PBE run on L12 ZnPt3 [Pm-3m] finished: volume = 15 Å³/atom [experiment: volume 14.75 Å³/atom (diffraction)]
PET-OMAD-S (machine-learned potential) run on ordered AgCuZn0.75Cd0.25 [Pmm2] finished: volume = 15 Å³/atom
PET-OMAD-S (machine-learned potential) run on In3PAsSb [Imm2] finished: volume = 29 Å³/atom
PET-MAD-S 1.6 (machine-learned potential) run on InAl2PAs2 [I-4m2] finished: volume = 24 Å³/atom
PBEsol run on Li2AgIn [F-43m] finished: volume = 17 Å³/atom [experiment: volume 17.74 Å³/atom (diffraction)]
PBE run on NaCl-type YS finished: volume = 21 Å³/atom [experiment: volume 20.65 Å³/atom (diffraction)]
PBEsol run on K2AuP [Cmcm] finished: volume = 27 Å³/atom [experiment: volume 27.90 Å³/atom (diffraction)]
r2SCAN run on Si7C [R3] finished: volume = 16 Å³/atom
PET-OMat-S (machine-learned potential) run on Pb2GaNbO6 [P4/mmm] finished: volume = 13 Å³/atom
PBEsol run on MgHf2O5 [Cmcm] finished: volume = 13 Å³/atom
WC run on TaS4 [P4/mcc] finished: volume = 18 Å³/atom
PBEsol run on RuNi [R-3m] finished: volume = 12 Å³/atom